Calculated properties

N5 Nb1 Ti4 in I4/m | DFT (r2SCAN) | bulk elastic modulus 302 GPa
Cu1 Er4 S3 in Cmmm | DFT (r2SCAN) | bulk elastic modulus 89 GPa
Rb3PS4 in Pnma | r2SCAN+rVV10 | bulk elastic modulus 21 GPa
spinel CdRh₂O₄ | r2SCAN+U | bulk elastic modulus 189 GPa
In2 Ru1 in Fm3̄m | DFT (r2SCAN) | bulk elastic modulus 110 GPa
Cd1 Cu2 O4 in I4₁/a | DFT (r2SCAN) | bulk elastic modulus 149 GPa
PrBi2O4Br in P4/mmm | DFT (r2SCAN) | bulk elastic modulus 69 GPa
Mn1 S32 Ti15 in Cm | DFT (r2SCAN) | bulk elastic modulus 51 GPa
Ga2 Ge1 O5 in Pnma | DFT (r2SCAN) | bulk elastic modulus 146 GPa
Cd2 P2 Se6 in C2/m | r2SCAN+rVV10 | bulk elastic modulus 28 GPa
BaLaGa3O7 in Cmm2 | DFT (r2SCAN) | bulk elastic modulus 105 GPa
Sc3HfIr4 in P4/mmm | DFT (r2SCAN) | bulk elastic modulus 181 GPa
Ca2 O9 Rb2 Si3 in Pc | r2SCAN+rVV10 | bulk elastic modulus 63 GPa
Hf1 O3 Ra1 in Pm3̄m | DFT (r2SCAN) | bulk elastic modulus 168 GPa
Fe6 Mn1 Si1 in Cmmm | DFT (r2SCAN) | bulk elastic modulus 163 GPa
Hf1 O6 Y3 in P2₁/m | DFT (r2SCAN) | bulk elastic modulus 151 GPa
In1 Mo1 Ti2 in P4/mmm | DFT (r2SCAN) | bulk elastic modulus 137 GPa
Ag2 In2 S5 Zn1 in Cm | r2SCAN+rVV10 | bulk elastic modulus 65 GPa
Na3GdBr6 in P21/c | r2SCAN+rVV10 | bulk elastic modulus 21 GPa
B2 Ba1 Hf1 O6 in R3̄c | DFT (PBEsol) | bulk elastic modulus 99 GPa
Li3Mg5GeSb3 in R3m | DFT (r2SCAN) | bulk elastic modulus 43 GPa
Mo4 Nb5 Ti2 in C2/m | DFT (r2SCAN) | bulk elastic modulus 184 GPa
Cu2 Hg1 Pb1 Se3 Te1 in Cm | r2SCAN+rVV10 | bulk elastic modulus 56 GPa
Pb4SnTe5 in I4/mmm | r2SCAN+rVV10 | bulk elastic modulus 45 GPa
Hf1 Te3 in P2₁/m | r2SCAN+rVV10 | bulk elastic modulus 36 GPa; vs measured: bulk modulus 45.3 GPa (295 K, high-pressure synchrotron powder diffraction)
C1 Ga2 Nb4 in F4̄3m | DFT (r2SCAN) | bulk elastic modulus 205 GPa
YCu5Sn in Pnma | DFT (r2SCAN) | bulk elastic modulus 119 GPa
Cd1 Cu1 O4 V1 in Cmcm | r2SCAN+rVV10 | bulk elastic modulus 123 GPa
TaW7Se16 in P-6m2 | r2SCAN+rVV10 | bulk elastic modulus 54 GPa
La1 O48 Sc7 Sr16 W8 in P1̄ | r2SCAN+U | bulk elastic modulus 157 GPa
LaSbS3 in Pna21 | DFT (r2SCAN) | bulk elastic modulus 43 GPa
naldrettite (Pd₂Sb) | DFT-LDA | bulk elastic modulus 165 GPa